DFT-PBE run on C15 ScAl2 (Fd-3m) finished: cell volume per atom = 18.2 Å^3/atom
SevenNet-l3i5+D3(BJ) (machine-learned potential) run on Ga6AlN3As4 (R3m, #160), +1% biaxial strain in the (0001) plane finished: cell volume per atom = 17.7 Å^3/atom
rev-vdW-DF2 run on IrSe2 (P-3m1), -1.2% biaxial strain in the (0001) plane finished: cell volume per atom = 20.0 Å^3/atom [experiment: unstrained IrSe2 (Pnma): volume 19.35 Å³/atom (diffraction)]
DFT-r2SCAN run on Pb2TiSnO6 (P4/mmm, #123) finished: cell volume per atom = 12.9 Å^3/atom
rigid-ion Morse (force field) run on wurtzite MgO (P63mc), +0.75% biaxial strain in the (0001) plane finished: cell volume per atom = 12.0 Å^3/atom [experiment: unstrained MgO (Fm-3m): volume 9.31 Å³/atom (296 K, diffraction)]
DFT-PBEsol run on TiWC (P3m1) finished: cell volume per atom = 12.3 Å^3/atom
PET-OMat-S (machine-learned potential) run on GeSi4 (R-3m, #166), -0.5% biaxial strain in the (0001) plane finished: cell volume per atom = 20.8 Å^3/atom
Stillinger-Weber (force field) run on Zn2SSe (P3m1), +1.5% biaxial strain in the (0001) plane finished: cell volume per atom = 21.7 Å^3/atom
DFT-PBEsol run on RuRhPtNi (Pmmm, #47) finished: cell volume per atom = 13.2 Å^3/atom
MEAM (force field) run on 4H-carborundum, -1% uniaxial strain along [0001] finished: cell volume per atom = 10.3 Å^3/atom [experiment: unstrained SiC (R3m): volume 10.33 Å³/atom (diffraction)]
PET-OMat-S (machine-learned potential) run on Ti3TaAl8 (Imm2, #44), +2% biaxial strain in the (010) plane finished: cell volume per atom = 16.4 Å^3/atom
PET-OMAD-S (machine-learned potential) run on Ru2Ir2Cu3Al7 (P4mm, #99), +2.4% biaxial strain in the (100) plane finished: cell volume per atom = 13.4 Å^3/atom
MACE-MPA-0 (machine-learned potential) run on SrInGe (Pnma, #62), +1% uniaxial strain along [100] finished: cell volume per atom = 28.0 Å^3/atom
CHGNet 0.3.0+D3(BJ) (machine-learned potential) run on GeBr4 (tetrabromogermane) (P21/c, #14) finished: cell volume per atom = 33.3 Å^3/atom [experiment: volume 34.68 Å³/atom (93 K, diffraction)]
PBEsol+D3(BJ) run on ZnSe (zinc monoselenide), +2% biaxial strain in the (111) plane finished: cell volume per atom = 22.2 Å^3/atom [experiment: unstrained ZnSe (F-43m): volume 22.55 Å³/atom (diffraction)]
PET-OMAD-S (machine-learned potential) run on YRh3C (Pm-3m, #221), +1.5% uniaxial strain along [111] finished: cell volume per atom = 14.0 Å^3/atom
PBE+D3(BJ) run on Zr2S3Se (P3m1) finished: cell volume per atom = 22.4 Å^3/atom
DFT-r2SCAN run on Ba10InAl10Bi (Pmm2, #25) finished: cell volume per atom = 32.9 Å^3/atom
DFT-PBE run on Nd2Pr2Cr2As5 (P-3m1, #164) finished: cell volume per atom = 24.8 Å^3/atom
revPBE run on Y3GaAs4 (P3m1), at 8 GPa finished: cell volume per atom = 26.4 Å^3/atom
DFT-PBEsol run on KLaTi2O6 (Amm2, #38), -1% uniaxial strain along [100] finished: cell volume per atom = 11.8 Å^3/atom
DFT (LDA) run on In3Ga2As5 (Cm, #8), -2% biaxial strain in the (100) plane finished: cell volume per atom = 24.9 Å^3/atom
DFT-PBEsol run on Mg3Cu5 (C222), -2% uniaxial strain along [001] finished: cell volume per atom = 13.8 Å^3/atom
DFT-r2SCAN run on matlockite-type BaFI (P4/nmm, #129) finished: cell volume per atom = 29.3 Å^3/atom [experiment: volume 28.74 Å³/atom (diffraction)]